Computed values

* NiMgO2 in Pmmm, no. 47: DD-RSH-CAM net magnetic moment μ 0.00 Bohr magnetons per atom
* AgLiSe in Pmn21, no. 31: MS1 volume per atom 19.9 Å³/atom
* HgCu2SiSeTe3 in Cm, no. 8, under uniaxial strain of -3.6% in the [100] direction: PET-OMAD-S (machine-learned potential) volume per atom 25.7 Å³/atom
* Zr4N2TeSe in P-6m2, no. 187: GGA-PBEsol lowest zone-centre optic mode frequency (negative when imaginary) 91.96 cm^-1, phonon-limited in-plane resistivity ρ_ab at 300 K 23.79 μΩ·cm, ρ_ph(300 K) along c 34.82 μΩ·cm, electron-phonon coupling strength λ 0.486, mean free path l_e of conduction electrons at 300 K 5.761 nm
* L12 TiPd3 in Pm-3m, -2% biaxial strain in the (001) plane: HSE06 hybrid DFT computed E_g 0.00 eV
* BiScK2Te4 in P2/m, no. 10: mBEEF formation energy from the elements -1.05 eV per atom
* Zr2S in P63/mmc, -1.5% uniaxial strain along [0001]: PET-OMAD-S (machine-learned potential) volume per atom 19.6 Å³/atom
* Mn3Ni in Pm-3m: RPA@PBEsol (remark: doubtful: it includes the strain energy of another functional's geometry) formation energy from the elements 0.03 eV per atom
* PdBaF6 in Fm-3m, no. 225: SevenNet-l3i5 (machine-learned potential) Hill-averaged shear modulus G_H 9.63 GPa, Hill Young's modulus E_H 26.66 GPa, C11 82.39 GPa, C12 16.78 GPa, C44 2.82 GPa, ν_VRH 0.385
* Ni3Ti4 in P6/mmm, no. 191: PET-OMat-S (machine-learned potential) bulk modulus B 139 GPa
* Y2Ni4Ge2SbAs in Amm2: HSE06 hybrid DFT computed E_g 0.00 eV
* TiAg2Na2Se4 in C222, no. 21: MACE-MPA-0 (machine-learned potential) volume per atom 27.0 Å³/atom
* KCdSb in P63/mmc: TM formation energy from the elements -0.34 eV per atom
* stannite CdCu2SiTe4 in I-42m, no. 121, under uniaxial strain of -2% in the [100] direction: PET-MAD-S 1.6 (machine-learned potential) volume per atom 27.9 Å³/atom
* La2P in I41/amd, no. 141: DFT-LDA DOS near E_F (about ±0.2 eV) 1.359 states/eV per atom
* Mg2SnSiN4 in I-42m, -1.5% uniaxial strain along [100]: HSE06 hybrid DFT computed E_g 2.71 eV
* SnSrP2O8 in P-3, no. 147: r2SCAN meta-GGA formation energy from the elements -2.60 eV per atom
* Ag5Ir in Cmmm, no. 65: r2SCAN+SOC DOS near E_F (about ±0.2 eV) 0.492 states/eV per atom
* AlFeRuTi in I-4m2, no. 119: PET-OMat-S (machine-learned potential) volume per atom 13.3 Å³/atom
* BiAlBa2O6 in Fm-3m, no. 225: GGA-PBEsol density ρ 7.566 g/cm3, mean nearest-neighbour (NN) spacing 2.144 Å, a 8.105 Å, mean distance between the aluminum site and the 6 closest atoms 1.943 Å
* Ta2CaSr3O9 in P-3m1, no. 164: r2SCAN meta-GGA (remark: doubtful) hole effective mass (harmonic mean over directions) 1.418 mₑ
* Zn2AgMg in P4/mmm, no. 123, in the MgPdZn2 lattice: GGA-PBEsol DOS near E_F (about ±0.2 eV) 0.283 states/eV per atom, mean Fermi velocity ⟨v_F⟩ 11.55 10⁵ m/s, Drude plasma energy ħω_p averaged over directions 8.920 eV, basal-plane Drude plasma energy ħω_p 9.130 eV, Drude plasma frequency for light polarized along c 8.485 eV, orientation-averaged ρλ product 8.124 10⁻¹⁶ Ω m²
* InNa2SbIBr5 in P1, no. 1: r2SCAN meta-GGA volume per atom 34.7 Å³/atom
* TlCuHfSe3 in Cmcm: r2SCAN meta-GGA computed E_g 0.71 eV
* CoCu2SiSe4 in I-42m: MACE-MPA-0 (machine-learned potential) (remark: not the ground state) C44 31.34 GPa, ν_VRH 0.343, speed of sound (longitudinal, polycrystalline) 4.248 km/s, polycrystalline transverse sound velocity 2.079 km/s, θ_D^el 251.7 K
* SnZnAu2Te4 in I-4, no. 82: r2SCAN meta-GGA formation energy from the elements -0.20 eV per atom
* ordered Na0.5Li1.5Se in P-4m2, no. 115: GGA-PBEsol (remark: without LO-TO splitting) ω_max(Γ) 405 cm^-1
* KBa2SbO in P4/mmm: PBEsol on HSE06 bands + spin-orbit coupling μ_n (directional avg., T = 300 K) 128.1 cm² V⁻¹ s⁻¹, 300 K electron mobility parallel to the basal plane 73.86 cm² V⁻¹ s⁻¹, c-axis electron mobility μ_n (300 K) 236.5 cm² V⁻¹ s⁻¹, p-type carrier mobility at 300 K (orientational average) 123.7 cm² V⁻¹ s⁻¹, basal-plane hole mobility at 300 K 81.24 cm² V⁻¹ s⁻¹, μ_h along c at 300 K 208.6 cm² V⁻¹ s⁻¹
* Pb3BaS4 in Cmmm, no. 65: r2SCAN meta-GGA (remark: doubtful) hole effective mass (harmonic mean over directions) 0.184 mₑ
* zincblende InP, -2% isotropic strain within the (110) plane: LDA+SOC (remark: without LO-TO splitting) ω_max(Γ) 316 cm^-1 [lab value: unstrained InP (zincblende, F-43m): highest zone-centre phonon 308.2 cm⁻¹ (4.2 K, quoted from earlier work)]
* Ni4TaHfSi4 in Cmmm, no. 65: optPBE-vdW (remark: without LO-TO splitting) ω_max(Γ) 522 cm^-1
* ordered Zn0.25Hg0.75Se in P-43m, no. 215: SCAN0 computed E_g 1.01 eV